Simulation summary

PBEsol predicts that monoclinic NaLi₃Al₄O₈ (C2, monoclinic) has a volume of 11.1 Å³ per atom. PET-OMat-S+D3(BJ) (machine-learned potential) predicts that Sb2SeSI2 (Pmc21) has a volume of 29.9 Å³ per atom. PBEsol predicts that monoclinic HfTiMo₂Si₄ (C2/m, monoclinic) has a volume of 15.1 Å³ per atom. PBEsol predicts that cubic CoCuAl (F-43m, cubic) has a volume of 13.7 Å³ per atom. When HfN (Fm-3m) is measured, the volume is 11.53 Å³/atom (diffraction). SevenNet-0 (machine-learned potential) predicts that hexagonal HfN (P6₃/mmc, hexagonal) has a volume of 11.7 Å³ per atom. PBEsol predicts that cubic Ga₄P₃N (P-43m, cubic) has a volume of 17.6 Å³ per atom. PET-OMat-S+D3(BJ) (machine-learned potential) predicts that monoclinic HfSSe (Cm, monoclinic) has a volume of 23.0 Å³ per atom. r2SCAN predicts that cubic PdPt₃ (Pm-3m, cubic) has a volume of 15.2 Å³ per atom. PBE predicts that hexagonal KAlGeO₄ (P6₃, hexagonal) has a volume of 16.0 Å³ per atom. In experiments on TaC (Fm-3m), the volume is 11.04 Å³/atom (diffraction). PBE gives B1 TaC a volume of 11.2 Å³ per atom. As measured, Cs2AgInCl6 (Fm-3m) has a volume of 28.68 Å³/atom (213 K, diffraction). PBEsol predicts that Cs₂AgInCl₆ double perovskite (Fm-3m, cubic) has a volume of 28.0 Å³ per atom. As measured, Ti (P63/mmc) has a volume of 17.64 Å³/atom (diffraction). MACE-MPA-0 (machine-learned potential) gives omega-phase Ti a volume of 17.0 Å³ per atom. PET-OMat-S (machine-learned potential) predicts that hexagonal Rb₃Bi (P6₃/mmc, hexagonal) has a volume of 54.0 Å³ per atom. Experimentally, Mg2Ni (P6222) has a volume of 17.17 Å³/atom (diffraction). LDA gives tetragonal Mg₂Ni (I4/mcm, tetragonal) a volume of 16.1 Å³ per atom. SevenNet-0 (machine-learned potential) predicts that monoclinic InGaSc₂O₆ (Cm, monoclinic) has a volume of 13.2 Å³ per atom. SevenNet-0 (machine-learned potential) gives δ-Al₃Ni₂ a volume of 13.8 Å³ per atom. SevenNet-l3i5 (machine-learned potential) predicts that monoclinic Sn₂Ge₃Se₂Te₃ (Cm, monoclinic) has a volume of 28.7 Å³ per atom. PET-MAD-S 1.6+D3(BJ) (machine-learned potential) gives trigonal Ca₂NCl (P-3m1, trigonal) a volume of 18.7 Å³ per atom. PET-MAD-S 1.6 (machine-learned potential) predicts that monoclinic Al₅InP₂As₃Sb (Cm, monoclinic) has a volume of 23.9 Å³ per atom. PET-MAD-S 1.6 (machine-learned potential) predicts that monoclinic InGa₂AlP₄ (Cm, monoclinic) has a volume of 21.6 Å³ per atom. vdW-DF gives NaCl-type MgSe a volume of 22.1 Å³ per atom. PBEsol predicts that tetragonal VWGe₂Si₂ (P4/mmm, tetragonal) has a volume of 13.8 Å³ per atom. Experiment gives SrCaSi (Pnma) a volume of 30.63 Å³/atom (diffraction). PBE gives orthorhombic SrCaSi (Pnma, orthorhombic) a volume of 30.4 Å³ per atom. PBE+D3(BJ) predicts that rhombohedral AlGaPAs (R3m, rhombohedral) has a volume of 21.7 Å³ per atom.